First-principles data

crystal; space group; case; theory; V/N [Å3/atom]; expt.
GaZnNb4C2; No. 187; -; DFT-PBEsol; 14.2; -
ZnHf2C; No. 194; -; DFT-PBEsol; 15.9; -
Ag2B; No. 164; -; DFT-PBEsol; 13.6; -
ScGeS; No. 129; -; DFT-PBEsol; 17.6; -
ordered Si0.5Ge0.1Sn0.4; No. 160; -; DFT-PBEsol; 25.8; -
Sr4RaBaS6; No. 12; -; PET-MAD-S 1.6 (machine-learned potential); 29.8; -
Cu6Mg2C; No. 225; -; hybrid DFT (HSE06); 12.7; -
Al2CaO4; No. 11; +2.4% [100] uniaxial strain; PET-OMat-S (machine-learned potential); 10.8; unstrained Al2CaO4 (P21/c): volume 12.76 Å³/atom (diffraction)